Simulation summary

LaOBr (P4/nmm); revPBE (remark: it relaxed far from the starting structure); ΔHf -2.9 eV atom⁻¹
sulvanite NbCu3S4; r2SCAN; ΔHf -0.7 eV atom⁻¹
NdB4 (P4/mbm); HSE06; ΔHf -0.6 eV atom⁻¹ [observed: formation enthalpy -266 kJ/mol, or -0.552 eV per atom (give or take 0.016, at 298 K)]
cerussite (PbCO3) (Pnma); HSE06; ΔHf -1.4 eV atom⁻¹ [observed: formation enthalpy -699.2 kJ/mol, or -1.449 eV/atom (cerussite, 298.15 K)]
hawleyite (CdS); r2SCAN; ΔHf -0.8 eV atom⁻¹ [observed: formation enthalpy -148 kJ/mol, or -0.765 eV per atom (give or take 0.022, at 298 K, by oxide melt solution calorimetry)]
calcite-type GaBO3 (R-3c); PBE0; ΔHf -2.2 eV atom⁻¹
AlI3 (P21/c); MACE-MPA-0 (a learned potential that was trained on PBE), at its own relaxed structure and not DFT's; ΔHf -0.7 eV atom⁻¹ [observed: formation enthalpy -75.2 kcal/mol (298 K)]
beta-NaBH4 (P42/nmc); BEEF-vdW; ΔHf -0.3 eV atom⁻¹ [observed: NaBH4 (Fm-3m): formation enthalpy -188.6 kJ/mol (298 K)]
Bi7O5F11 (C2); PBEsol; ΔHf -2.1 eV atom⁻¹
rock-salt LaTe (Fm-3m); SCAN; ΔHf -1.7 eV atom⁻¹ [observed: formation enthalpy -279.2 kJ/mol (298 K, Knudsen effusion mass spectrometry)]
SrB4O7 (Pmn21); PBE; ΔHf -2.6 eV atom⁻¹ [observed: formation enthalpy -3332.6 kJ/mol, or -2.8783 eV/atom (orthorhombic, 298 K)]
chalcopyrite SnCdP2 (I-42d); r2SCAN; ΔHf -0.2 eV atom⁻¹ [observed: formation enthalpy -89.8 kJ/mol, or -0.233 eV/atom]